Formula & Symmetry & System & experiment & Functional & Result \\
\hline
CsIF6 & R-3 & - & - & r2SCAN & lattice constant a 7.996 Å; lattice constant c 8.205 Å; density 4.099 g/cm³; mean distance to the nearest neighbour 2.139 Å \\
Ca4AsS2Cl & I4/mmm, no. 139 & - & - & r2SCAN & lattice constant a 5.772 Å; lattice constant c 11.70 Å; density 2.853 g/cm³; mean distance to the nearest neighbour 2.859 Å; mean distance from S to its 6 nearest neighbours 2.900 Å \\
CaPd2P4 & I4/mmm, no. 139 & - & - & r2SCAN & lattice constant a 6.976 Å; lattice constant c 5.448 Å; density 4.719 g/cm³; mean distance to the nearest neighbour 2.367 Å; mean distance from P to its 4 nearest neighbours 2.276 Å \\
Ru3GeSi2 & P4/mmm & - & - & r2SCAN & lattice constant a 2.942 Å; lattice constant c 8.863 Å; density 9.351 g/cm³; mean distance to the nearest neighbour 2.538 Å \\
ZnSnF6 & R-3, no. 148 & under biaxial strain of -3% in the (0001) plane & unstrained ZnSnF6 (R-3): a = 5.216, c = 13.801 Å (diffraction) & r2SCAN & lattice constant a 4.985 Å; lattice constant c 14.20 Å; density 4.858 g/cm³; mean distance to the nearest neighbour 1.979 Å; shortest distance from Zn to its first shell of neighbours 2.017 Å; longest distance from Zn to its first shell of neighbours 2.017 Å \\
ordered Sc0.25Ga0.25Al0.5N & Pm, no. 6 & under biaxial strain of -1.5% in the (100) plane & - & r2SCAN & lattice constant a 5.146 Å; lattice constant b 3.175 Å; lattice constant c 5.580 Å; density 4.092 g/cm³; mean distance to the nearest neighbour 1.904 Å; shortest distance from N to its first shell of neighbours 1.838 Å \\
RhPt2Zn & C2/m, no. 12 & - & - & r2SCAN & lattice constant a 5.519 Å; lattice constant b 7.570 Å; lattice constant c 2.748 Å; density 16.16 g/cm³; mean distance to the nearest neighbour 2.713 Å; mean distance from Zn to its 12 nearest neighbours 2.728 Å \\
MnP-type VS & - & under biaxial strain of +0.5% in the (001) plane & VS (Pnma): a = 5.854, b = 3.31, c = 5.825 Å (diffraction, on the paper's own axes); unstrained VS (phase not stated): density 4.89 g/cm³ & PBEsol & lattice constant a 5.799 Å; lattice constant b 3.166 Å; lattice constant c 5.691 Å; density 5.277 g/cm³; mean distance to the nearest neighbour 2.306 Å; shortest distance from S to its first shell of neighbours 2.306 Å \\
GdIr2Ga2 & I4/mmm & -1% uniaxial strain along [001] & - & PBEsol & lattice constant a 4.211 Å; lattice constant c 9.873 Å; density 12.92 g/cm³; mean distance to the nearest neighbour 2.599 Å; shortest distance from Ir to its first shell of neighbours 2.447 Å; longest distance from Ir to its first shell of neighbours 2.447 Å \\
LiIrBi2O6 & R3, no. 146 & - & - & r2SCAN & lattice constant a 5.601 Å; lattice constant c 13.94 Å; density 9.377 g/cm³; mean distance to the nearest neighbour 2.055 Å; mean distance from Bi to its 6 nearest neighbours 2.351 Å \\
CaRh2TlSi & I4mm, no. 107 & at 5 GPa & - & r2SCAN & lattice constant a 4.143 Å; lattice constant c 10.79 Å; density 8.578 g/cm³; mean distance to the nearest neighbour 2.541 Å; mean distance from the Tl site to its 5 nearest neighbours 2.683 Å \\
Pt2Pd3 & I4/mmm & +0.5% biaxial strain in the (110) plane & - & r2SCAN & lattice constant a 2.765 Å; lattice constant c 19.70 Å; density 15.64 g/cm³; mean distance to the nearest neighbour 2.764 Å; shortest distance from Pd to its first shell of neighbours 2.762 Å; longest distance from Pd to its first shell of neighbours 2.787 Å \\
Cs2AgCl7 & I4/mmm, no. 139 & - & - & r2SCAN & lattice constant a 7.696 Å; lattice constant c 10.54 Å; density 3.308 g/cm³; mean distance to the nearest neighbour 2.613 Å; shortest distance from Cl to its first shell of neighbours 2.292 Å; longest distance from Cl to its first shell of neighbours 2.328 Å \\
AlBr2I & P-1 & at 2 GPa & - & r2SCAN+D3(BJ) & lattice constant a 6.655 Å; lattice constant b 6.685 Å; lattice constant c 7.354 Å; density 4.217 g/cm³; mean distance to the nearest neighbour 2.331 Å; mean distance from the Al site to its 2 nearest neighbours 2.246 Å \\
NiSbO2 & C2221, no. 20 & +3% axial strain in the [100] direction & - & r2SCAN & lattice constant a 5.327 Å; lattice constant b 8.528 Å; lattice constant c 4.849 Å; density 6.405 g/cm³; mean distance to the nearest neighbour 2.016 Å; shortest distance from O to its first shell of neighbours 2.013 Å \\
beta-BaHfP2O8 & - & under biaxial strain of +1.5% in the (0001) plane & - & r2SCAN & lattice constant a 5.342 Å; lattice constant c 7.437 Å; density 4.569 g/cm³; mean distance to the nearest neighbour 1.694 Å; shortest distance from P to its first shell of neighbours 1.504 Å; longest distance from P to its first shell of neighbours 1.550 Å \\
orthorhombic LaTaO4 & - & under biaxial strain of -1.5% in the (100) plane & LaTaO4 (Cmc21): a = 3.935, b = 14.757, c = 5.633 Å (diffraction, on the paper's own axes) & HSE06 & lattice constant a 3.970 Å; lattice constant b 14.58 Å; lattice constant c 5.551 Å; density 7.938 g/cm³; mean distance to the nearest neighbour 2.010 Å; shortest distance from La to its first shell of neighbours 2.361 Å \\
In3P2As & P-3m1, no. 164 & -0.5% axial strain in the [0001] direction & - & r2SCAN & lattice constant a 3.926 Å; lattice constant c 9.633 Å; density 6.216 g/cm³; mean distance to the nearest neighbour 2.757 Å; shortest distance from P to its first shell of neighbours 2.735 Å; longest distance from P to its first shell of neighbours 2.763 Å \\
ordered MgBr0.5I1.5 & Pm, no. 6 & - & - & HSE06+D3 & lattice constant a 6.981 Å; lattice constant b 4.083 Å; lattice constant c 7.049 Å; density 4.208 g/cm³; mean distance to the nearest neighbour 2.806 Å; mean distance from Br to its 3 nearest neighbours 2.721 Å \\
chalcopyrite ZnSiAs2 & - & at 2 GPa & ZnSiAs2 (I-42d) at ambient pressure: a = 5.606, c = 10.886 Å (experimental value quoted from earlier work); ZnSiAs2 (chalcopyrite, I-42d) at ambient pressure: density 4.69 g/cm³ (pycnometric) & r2SCAN & lattice constant a 5.560 Å; lattice constant c 10.84 Å; density 4.823 g/cm³; mean distance to the nearest neighbour 2.368 Å \\
ordered BeZn0.5Hg0.5S2 & P-42m, no. 111 & - & - & r2SCAN & lattice constant a 5.197 Å; lattice constant c 5.397 Å; density 4.696 g/cm³; mean distance to the nearest neighbour 2.223 Å; shortest distance from Zn to its first shell of neighbours 2.348 Å; longest distance from Zn to its first shell of neighbours 2.348 Å \\
AlBP2 & Pmn21, no. 31 & +0.75% axial strain in the [100] direction & - & r2SCAN & lattice constant a 3.496 Å; lattice constant b 6.305 Å; lattice constant c 5.732 Å; density 2.621 g/cm³; mean distance to the nearest neighbour 2.076 Å; shortest distance from B to its first shell of neighbours 1.974 Å \\
HfMoCo4 & F-43m, no. 216 & - & - & r2SCAN & lattice constant a 6.678 Å; density 11.38 g/cm³; mean distance to the nearest neighbour 2.496 Å \\
ZnGa6SiN8 & P-42m, no. 111 & - & - & r2SCAN & lattice constant a 4.468 Å; lattice constant c 8.913 Å; density 5.822 g/cm³; mean distance to the nearest neighbour 1.869 Å \\